Simulation summary

At the LDA (VWN) level, δ-Pd2Al3 (P-3m1) shows a density of states within about 0.2 eV of the Fermi level of 0.235 states/eV per atom.
At the PBEsol level, YScCu (P4/nmm) shows a formation energy of -0.15 eV per atom.
According to PBEsol, the Pd-Pt-Sn compound Pd2PtSn (P4/mmm) (-3% biaxial strain in the (001) plane) (remark: without LO-TO splitting) has a highest zone-center phonon frequency of 225 cm⁻¹.
At the PBEsol level, Ge13C (I-4m2) shows a bulk modulus of 74 GPa.
At the r2SCAN+rVV10 level, tungsten ditelluride (R3m) (+3% biaxial strain in the (0001) plane, other dimensions held) shows a mean distance to the nearest neighbour of 2.749 Å, a shortest distance from W to its first shell of neighbours of 2.749 Å and a longest distance from W to its first shell of neighbours of 2.750 Å.
As measured, CdS (F-43m) has a volume of 24.81 Å³/atom (diffraction). According to AM05, zincblende cadmium sulphide (F-43m) has a volume of 25.1 Å³ per atom.
According to PBEsol, the rubidium yttrium oxide RbYO2 (R-3m) (remark: without LO-TO splitting) has a highest zone-center phonon frequency of 467 cm⁻¹.
At the LDA level, the copper chromium sulfide Cu2CrS4 (P-42m) (+2% biaxial strain in the (001) plane, other dimensions held) shows a lowest optical phonon at the zone centre (negative if imaginary) of 93.06 cm⁻¹.